Within DD-r²SCANH, scheelite O4PSc is found to have a calculated VBM–CBM gap of 7.37 eV. In the lab, O4PSc (I41/amd) shows an optical gap of 7.0 eV (single crystal, excitonic).

Within r2SCAN, AgBBe2F2O3 (space group R32, No. 155) is found to have a calculated VBM–CBM gap of 3.17 eV.

Within r2SCAN, RbLaHf2O6 (space group R32) is found to have an enthalpy of formation of -3.47 eV atom⁻¹.

Cr3O8Rb (space group P-3m1, No. 164) was studied in r2SCAN, where its ρ_calc equals 3.22 g/cm3, its energy above the convex hull of competing phases equals 12 meV atom⁻¹ and its cohesive energy equals 4.88 eV atom⁻¹.

Within r²SCAN+U, RbVMoCl6 (space group P3m1) is found to have a ρ_calc of 2.74 g/cm3 and an energy above the convex hull of competing phases of 15 meV atom⁻¹.

Within HSE06, AlLiSe2 (space group I-42d, No. 122) is found to have a net spin moment of 0.00 Bohr magnetons per atom.

Within r²SCAN+U, BaFe2O4 (space group P21) is found to have a net spin moment of 0.00 Bohr magnetons per atom.

Within HSE06, GaGe2Sb (space group Pmn21) is found to have a calculated VBM–CBM gap of 0.40 eV.

LaLi2Pd2 (space group I4/mmm, No. 139) was studied in PBEsol, fully quasi-harmonic, where its mean linear thermal expansion coefficient at 300 K (full QHA, PBEsol) equals 18.1 ppm/K.

GeH2MgO4 (space group P21/c, No. 14) was studied in r²SCAN+rVV10, where its cell volume per atom equals 7.7 A^3/atom.

Within r²SCAN+rVV10, harmonic, CoO(OH)·H2O (space group Cm, No. 8) is found to have a r2SCAN frequency of the lowest optical mode at Γ (negative values denote imaginary frequencies) of -80 1/cm, a highest Γ-point phonon frequency without LO-TO splitting (r2SCAN) of 3626 1/cm, a lowest r2SCAN vibrational frequency among modes that double the unit cell (negative for an imaginary mode) of -399 1/cm, a phonon ω_min (r2SCAN, negative if imaginary, else 0) of -399 1/cm and a maximum phonon energy ħω_max (r²SCAN) of 3712 1/cm.

AuCs5Sn4 (space group P21, No. 4) was studied in r2SCAN, where its ρ_calc equals 4.70 g/cm3, its energy above the convex hull of competing phases equals 40 meV atom⁻¹ and its cohesive energy equals 2.36 eV atom⁻¹.